Simulation summary

crystal  space group  case  functional  remark  result  expt.
MgCdGe2As4  #82  periodic 1/1 multilayer  PBE+D3(BJ)  -  E_f -0.13 eV atom⁻¹  -
WSeTe  -  two-dimensional structure, bilayer, one layer rotated by 180°, Se at the hollow site  vdW-DF-cx  doubtful  ionization potential (IP) 4.18 eV  -
V2TaTiC4  P2/m  1 + 1 superlattice  AM05  doubtful: the average over energy may be far from the value at the Fermi level itself, and can even change the other way  density of states within about 0.4 eV of the Fermi energy 0.428 states/eV per atom  -
BaPbTi2O6  #25  periodic 1/1 multilayer  PBEsol  -  electron band mass 0.73 m₀  -
Mo2S3Se  P3m1  -  GFN1-xTB (tight binding)  doubtful: it relaxed to a cell whose proportions differ from the given one's by over 8%  orientationally averaged effective hole mass (harmonic average) 1.216 m₀  -
Ge2NbSiC2Sn2  #156  periodic 2/2 multilayer  PBEsol  -  cell volume per atom 18.7 Å3/atom  -
In2Te3  -  sheet  LDA  -  density of states within about 0.2 eV of the Fermi energy 0.410 states/eV per atom  -
SnS2  -  two-dimensional structure, parallel-stacked bilayer with S directly above non-interfacial S  HSEsol  -  electron affinity χ 5.08 eV  -
SnPbSSe  #156  periodic 3/3 multilayer  vdW-DF-cx  doubtful: it includes the strain energy of another functional's geometry  E_f -0.55 eV atom⁻¹  -
FePdNi2  P4/mmm  -  LDA  doubtful: it includes the strain energy of another functional's geometry  E_f 0.00 eV atom⁻¹  -
BiSbSe3  -  sheet, two layers, turned 180°, Se over a deeper Se  MS2  doubtful  ionization potential (IP) 5.49 eV  -
SnMgSiGeN4  #8  periodic 1/1 multilayer  r²SCAN  -  avg. distance from Ge to its 4 NNs 1.862 Å; avg. distance from Si to its 4 NNs 1.745 Å  -
chalcopyrite AgAlSe2  -  -  PET-MAD-S 1.6 (machine-learned potential)  -  cell volume per atom 24.6 Å3/atom  volume = 23.83 Å³/atom (diffraction)
Cd2ZnHgS2Se2  Pm  1 + 1 superlattice  PET-OMat-S (machine-learned potential)  -  cell volume per atom 26.6 Å3/atom  -
BiSbSe2Te  -  two-dimensional structure  r²SCAN+rVV10  doubtful: it includes the strain energy of another functional's geometry  E_f -0.21 eV atom⁻¹  -
Cu2ScGaO4  P-3m1  1 + 1 superlattice  optB88-vdW  doubtful  orientationally averaged effective hole mass (harmonic average) 1.292 m₀  -
CoPdNi2Ge2Si2  #25  periodic 2/2 multilayer  SevenNet-0 (machine-learned potential)  doubtful: it relaxed to a cell whose proportions differ from the given one's by over 8%  E_f -0.34 eV atom⁻¹  -
Cs2Se  Fm-3m  -  HSE06  -  computed band gap 2.75 eV  -
ZnHgHf2O6  #155  periodic 1/1 multilayer  MACE-MPA-0 (machine-learned potential)  -  θ_D from elastic constants 404.7 K  -
SnGeSSe  #6  -  GW (G0W0 from PBE)  -  computed band gap 0.85 eV  -
Cd2MgZnSeTe3  #25  periodic 2/2 multilayer  HSE06@PBE  -  computed band gap 1.58 eV  -
CrMoNi6  #11  periodic 2/2 multilayer  PBE  not the ground state  computed band gap 0.00 eV  -
ordered ZrSe0.5Te1.5  #156  -  PBE+D3(BJ)  -  cell volume per atom 27.3 Å3/atom  -
PtSe2  -  two-dimensional structure, 2L, θ = 180°, Se aligned over a deeper Se atom  PBE+D3(BJ)  doubtful  electron affinity χ 4.46 eV  -
PtSSe  -  two-dimensional structure, 180°-twisted bilayer, Se-on-S stacking  PBE+D3(BJ)  doubtful  electron affinity χ 5.36 eV  -
CuPt-ordered Ga0.5Al0.5As  -  -  PBE  -  orientationally averaged effective hole mass (harmonic average) 0.145 m₀  -
GeC  -  two-dimensional structure, two monolayers stacked with a 180° twist, carbon above carbon  LDA  -  ionization potential (IP) 4.61 eV  -
Si3Sn  P3m1  -  PBEsol  -  E_f 0.14 eV atom⁻¹  -
CdMgZn2Se2S2  #156  periodic 4/4 multilayer  PET-OMat-S+D3(BJ) (machine-learned potential)  -  E_f -0.85 eV atom⁻¹  -
Y2Nb2N4SeS  P3m1  2 + 2 superlattice  PET-MAD-S 1.6 (machine-learned potential)  -  E_f -1.60 eV atom⁻¹  -
Pd3CoS2Te2  #156  -  r²SCAN  -  cell volume per atom 18.1 Å3/atom  -
RbKCl2  P4/mmm  1 + 1 superlattice  PBE  -  VRH shear modulus G 8.40 GPa; isotropic Young's modulus in the Voigt–Reuss–Hill (VRH) scheme 21.84 GPa; Poisson's ratio ν_H in the Hill approximation 0.300; longitudinal wave velocity of the polycrystalline aggregate 3.289 km s⁻¹; shear sound speed (polycrystalline) 1.757 km s⁻¹; θ_D from elastic constants 188.4 K  K0.5Rb0.5Cl (alloy, rock salt, Fm-3m): shear modulus = 8.34 GPa (300 K, Hill average from single-crystal constants, resonance), Poisson's ratio = 0.288 (300 K, Hill average from single-crystal constants, resonance), longitudinal speed of sound = 3.393 km/s (300 K, Hill average from single-crystal constants, resonance), transverse speed of sound = 1.851 km/s (300 K, Hill average from single-crystal constants, resonance), Debye temperature = 191 K (300 K, from elastic constants, Hill average from single-crystal constants, resonance)